Calculated properties

γ-InSe (R3m, No. 160), tin substitutional on selenium (site 2 of 2), 1 in 14 / r2SCAN+D3(BJ) / lattice constant a 4.090 Å / lattice constant c 24.77 Å / mean distance from the doped site to its 3 nearest neighbours 2.751 Å / change in volume per atom 0.830 %
hexagonal Nb3CN2 (P-6m2, No. 187) / r2SCAN / lattice constant a 2.986 Å / lattice constant c 17.20 Å
orthorhombic SrNi2Si (Pmmn, No. 59) / r2SCAN / lattice constant a 3.992 Å / lattice constant b 6.480 Å / lattice constant c 5.674 Å [measured: a = 4.03, b = 6.512, c = 5.684 Å (X-ray diffraction, on the paper's own axes)]
cubic Mo6GaSi (Pm-3, No. 200), indium substitutional on silicon, 1 in 4 / r2SCAN / lattice constant a 4.938 Å / mean distance from the doped site to its 12 nearest neighbours 2.824 Å / change in volume per atom 1.647 %
Ta2TiSi2C5 (P3m1) / r2SCAN / lattice constant a 3.239 Å / lattice constant c 13.62 Å
Na4NpO5 (I4/m), Cl substituting for O (6-fold site), 1 in 20 / PBEsol / lattice constant a 7.548 Å / lattice constant c 4.775 Å / mean distance from the doped site to its 6 nearest neighbours 2.590 Å / change in volume per atom 4.625 %
cubic Fe3Ga (Pm-3n, No. 223), chromium substitutional on iron, 1 in 24 / r2SCAN (remark: doubtful) / lattice constant a 4.627 Å / mean distance from the doped site to its 14 nearest neighbours 2.708 Å / change in volume per atom 0.475 %
1T-NbTe2 / r2SCAN+D3(BJ) / lattice constant a 3.687 Å / lattice constant c 6.851 Å [measured: NbTe2 (P-3m1): a = 3.66 Å (nanostructure)]
orthorhombic BaZn2Sb2 (Pnma, No. 62), potassium substitutional on barium, 12.5% K / r2SCAN / lattice constant a 10.64 Å / lattice constant b 4.507 Å / lattice constant c 11.62 Å / mean distance from the doped site to its 16 nearest neighbours 3.772 Å / change in volume per atom -0.343 %
orthorhombic Pd2Au5Ag (Pbam, No. 55) / r2SCAN / lattice constant a 5.749 Å / lattice constant b 11.51 Å / lattice constant c 4.058 Å
tetragonal Pt5Ni4Cu (P4/mmm, No. 123) / r2SCAN / lattice constant a 2.720 Å / lattice constant c 17.83 Å / density 16.03 g/cm³ / mean distance to the nearest neighbour 2.615 Å / shortest distance between two atoms 2.603 Å
monoclinic La4InGe (P2_1/m, No. 11), potassium substitutional on lanthanum (next to 2 Ge and 1 In), 1 in 16 / r2SCAN / lattice constant a 6.039 Å / lattice constant b 7.189 Å / lattice constant c 9.028 Å / mean distance from the doped site to its 3 nearest neighbours 3.256 Å / change in volume per atom 1.187 %
Na2PdCl6, two-dimensional structure / r2SCAN / lattice constant a 6.710 Å / height between the outermost atoms 2.705 Å
trigonal Zr2PdNi3Al2 (P3m1, No. 156) / r2SCAN / lattice constant a 4.122 Å / lattice constant c 8.233 Å
triclinic ordered PbS0.75Se0.25 (P-1, No. 2), arsenic substitutional on selenium, 1 in 4 / PBEsol / lattice constant a 4.190 Å / lattice constant b 9.392 Å / lattice constant c 11.11 Å / mean distance from the doped site to its 6 nearest neighbours 2.941 Å / change in volume per atom -1.096 %
HfTi4NbN6 (P3m1), Bi substituting for Ti (site 1 of 4), 1 in 16 / PBEsol / lattice constant a 3.062 Å / lattice constant c 15.00 Å / mean distance from the doped site to its 6 nearest neighbours 2.303 Å / change in volume per atom 2.987 %
orthorhombic ordered InP0.625As0.25Sb0.125 (Amm2, No. 38) / r2SCAN / lattice constant a 8.542 Å / lattice constant b 8.538 Å / lattice constant c 12.07 Å
monoclinic In2GaAl3Sb6 (P2, No. 3) / r2SCAN / lattice constant a 6.301 Å / lattice constant b 6.292 Å / lattice constant c 9.936 Å
tetragonal NiAsO4 (I4_1md, No. 109) / r2SCAN / lattice constant a 6.247 Å / lattice constant c 5.689 Å / density 5.912 g/cm³ / mean distance to the nearest neighbour 1.814 Å / shortest distance between two atoms 1.786 Å
K4MnBr6 (R-3c) / HSE06 / lattice constant a 12.78 Å / lattice constant c 15.74 Å [measured: a = 12.68, c = 15.53 Å (K4CdCl6 type, X-ray powder diffraction)]
tetragonal KFeFCl2 (P4/mmm, No. 123) / r2SCAN / lattice constant a 5.054 Å / lattice constant c 3.931 Å
tetragonal MnFe7Pt3Ni3 (P4mm, No. 99), zinc substitutional on iron (site 6 of 7), 14.3% Zn / PBEsol / lattice constant a 2.652 Å / lattice constant c 24.45 Å / mean distance from the doped site to its 12 nearest neighbours 2.673 Å / change in volume per atom 0.942 %
RhAu4, film with its surfaces parallel to the (101) planes, about 10 Å thick ({531} on the underlying cubic axes) / PBEsol / lattice constant a 4.922 Å / lattice constant b 4.922 Å / mean distance to the nearest neighbour 2.757 Å / height between the outermost atoms 9.256 Å
orthorhombic FeCo2PtNi4 (Pmmm, No. 47), manganese substitutional on iron, 1 in 4 / PBEsol / lattice constant a 3.536 Å / lattice constant b 3.595 Å / lattice constant c 7.041 Å / mean distance from the doped site to its 12 nearest neighbours 2.493 Å / change in volume per atom 0.215 %
rhombohedral ordered Cd0.25Zn0.75S0.75Te0.25 (R3m, No. 160) / HSE06 / lattice constant a 8.112 Å / lattice constant c 9.854 Å
hexagonal Mg3La3Au2In (P-62m, No. 189) / r2SCAN / lattice constant a 7.693 Å / lattice constant c 4.588 Å / density 7.051 g/cm³ / mean distance to the nearest neighbour 3.056 Å / shortest distance between two atoms 2.964 Å
tetragonal Hf8Si (I4/mmm, No. 139) / r2SCAN / lattice constant a 9.379 Å / lattice constant c 4.276 Å / density 12.85 g/cm³ / mean distance to the nearest neighbour 3.040 Å / shortest distance between two atoms 3.029 Å
trigonal ordered Ba0.5Sr0.5SO4 (P-3m1, No. 164), chlorine substitutional on oxygen (1-fold site), 1 in 24 / r2SCAN / lattice constant a 5.453 Å / lattice constant c 8.096 Å / mean distance from the doped site to its nearest neighbour 2.665 Å / change in volume per atom 2.365 %
rhombohedral Pd18TlIn26 (R3m, No. 160) / r2SCAN / lattice constant a 13.71 Å / lattice constant c 16.61 Å
trigonal Zr5Ge3O (P-31m, No. 162), lead substitutional on zirconium (8-fold site), 1 in 30 / r2SCAN / lattice constant a 8.030 Å / lattice constant c 5.629 Å / mean distance from the doped site to its 8 nearest neighbours 2.893 Å / change in volume per atom 0.883 %
triclinic Pb7S3Se3Te (P1, No. 1), gallium substitutional on lead (site 2 of 7), 1 in 14 / r2SCAN / lattice constant a 4.338 Å / lattice constant b 9.593 Å / lattice constant c 10.76 Å / change in volume per atom -0.002 %
tetragonal CuO (P4_2/mmc, No. 131), molybdenum substitutional on copper, 1 in 16 / r2SCAN / lattice constant a 2.895 Å / lattice constant c 5.221 Å / mean distance from the doped site to its 4 nearest neighbours 1.981 Å / change in volume per atom 1.943 %